Simulation summary

- Ba2ZrSnO6 (space group P4/mmm, No. 123): PBE cell volume per atom 14.9 Å3/atom
- farringtonite (Mg3P2O8), applied [100]–[010] shear of +4.5%: PBE mean nearest-neighbour (NN) spacing 1.654 Å, minimum first-shell distance around O 1.541 Å, longest center-to-vertex distance in the O coordination polyhedron 1.566 Å
- LuGe2 (space group Cmmm), +2% biaxial strain in the (100) plane, other dimensions held: r2SCAN density of states within about 0.2 eV of the Fermi energy 0.375 states/eV per atom, energy difference ΔE with respect to the unstrained lattice 8.735 meV per atom, mean in-plane normal stress in the tension-positive convention 3.278 GPa
- TaNbCN (space group P4/mmm): PET-OMAD-S (machine-learned potential) K0 311 GPa
- Pb2SeTe (space group R-3m, No. 166), under an applied pressure of 0.5 GPa: PET-MAD-S 1.6 (machine-learned potential) cell volume per atom 32.0 Å3/atom
- TiSnS2Se2 (space group C2/m, No. 12): vdW-DF calculated E_gap 0.00 eV
- PtPd3Ge2Si2 (space group Pm, No. 6), under an applied pressure of 2 GPa: r2SCAN density of states within about 0.2 eV of the Fermi energy 0.229 states/eV per atom
- TaVSe5 (space group Pm, No. 6): GLLB-SC effective mass of electrons 1.66 m0
- La4N2Se3 (space group Pnnm, No. 58): PBE E_form -1.84 eV atom⁻¹
- MgCuBi (space group P4/nmm, No. 129): PET-OMat-S (machine-learned potential) cell volume per atom 21.7 Å3/atom
- In3Ga4P7 (space group R3m, No. 160), biaxial ε∥ = -3%, (0001) plane: PBEsol calculated E_gap 0.77 eV
- 1T-HfSe2 (space group P-3m1): HSE06 calculated E_gap 1.04 eV; vs experimental value: band gap 1.13 eV (n-type)
- open-framework Si (Si24) (space group Cmcm, No. 63), ε = -3.6% along [010], all other strain components zero: SCC-DFTB (tight binding) effective mass of electrons 0.42 m0; vs experimental value: unstrained Si (Fd-3m): electron mass 0.26 mₑ (a conductivity mass)
- NdIr3B2 (space group P6/mmm, No. 191), uniaxial strain ε = +1.2% along [11-20]: PBEsol magnetic moment per atom 0.56 Bohr magnetons per atom
- Ta4Co6RhCu (space group Cm): PET-OMat-S (machine-learned potential) cell volume per atom 13.2 Å3/atom
- nickeline (NiAs), under an applied pressure of 5 GPa: PBE (remark: without LO-TO splitting) highest Γ-point phonon frequency 296 cm^-1
- CrCoCuGa (space group P4mm), at 12 GPa: PBE density of states within about 0.4 eV of the Fermi energy 0.784 states/eV per atom, largest atomic spin magnetic moment 2.737 Bohr magnetons
- GeSnO4 (space group F-43m): PBE cell volume per atom 25.1 Å3/atom
- Ba2HfPbO6 (space group P4/mmm, No. 123): HSE06@PBE calculated minimum direct energy gap 2.181 eV
- TaC (space group P-62m, No. 189): r²SCAN+SOC cell volume per atom 12.1 Å3/atom; vs experimental value: TaC (Fm-3m): volume 11.04 Å³/atom (diffraction)
- TaNO (space group C2/m, No. 12): PBEsol cell volume per atom 13.3 Å3/atom; vs experimental value: volume 13.51 Å³/atom (diffraction)
- Sc2O2Se (space group I4/mmm, No. 139), under an applied pressure of 15 GPa: mBJ directionally averaged hole effective mass (harmonic mean) 0.511 m0
- SnGeSi2O8 (space group Pmmm), +1.5% shear strain between [100] and [001]: rigid-ion Morse (force field) energy difference ΔE with respect to the unstrained lattice 0.646 meV per atom, tangential stress 1.452 GPa
- TaRe2S5Se, sheet: PBE density of states within about 0.2 eV of the Fermi energy 0.401 states/eV per atom
- MgCd2S2Se (space group P3m1, No. 156), biaxial ε∥ = -2.4%, (11-20) plane: PBEsol (remark: without LO-TO splitting) highest Γ-point phonon frequency 355 cm^-1
- rocksalt ScBi: PBEsol density of states within about 0.2 eV of the Fermi energy 0.193 states/eV per atom, mean Fermi velocity ⟨vF⟩ 6.271 10⁵ m/s, G_VRH 34.05 GPa, Young's modulus (Voigt–Reuss–Hill average) 87.14 GPa, elastic stiffness coefficient c11 151.4 GPa, elastic stiffness coefficient c12 23.17 GPa
- AuPdSn2 (space group P-3m1, No. 164): PBEsol cell volume per atom 20.9 Å3/atom
- Zr2Ge2PI (space group P4mm, No. 99): PET-MAD-S 1.6 (machine-learned potential) G_VRH 37.55 GPa, Young's modulus (Voigt–Reuss–Hill average) 88.52 GPa, elastic stiffness coefficient c11 179.0 GPa, elastic stiffness coefficient c12 52.25 GPa, elastic stiffness coefficient c13 19.82 GPa, elastic stiffness coefficient c33 29.20 GPa
- CaF2-type PtAl2, biaxial ε∥ = -2%, (001) plane: r2SCAN density of states within about 0.2 eV of the Fermi energy 0.377 states/eV per atom, mean Fermi velocity ⟨vF⟩ 10.23 10⁵ m/s
- double perovskite Ca3WO6, (001) in-plane biaxial strain of +1.6%, no out-of-plane cell relaxation: PBE (remark: doubtful) directionally averaged hole effective mass (harmonic mean) 4.085 m0, energy difference ΔE with respect to the unstrained lattice 5.536 meV per atom
- InAlPAs (space group Pmm2), +1.2% biaxial strain in the (001) plane: PBE length of lattice vector a 4.158 Å, unit-cell parameter b 4.188 Å, c lattice constant 5.776 Å, mass per unit volume 4.090 g cm⁻³, mean nearest-neighbour (NN) spacing 2.487 Å, minimum first-shell distance around P 2.433 Å
- CuAu3 (space group Pm-3m, No. 221): PBEsol aggregate compressional wave velocity VP 3.575 km s⁻¹, transverse acoustic velocity vT in polycrystalline form 1.441 km s⁻¹, elastic Debye temperature θD 194.1 K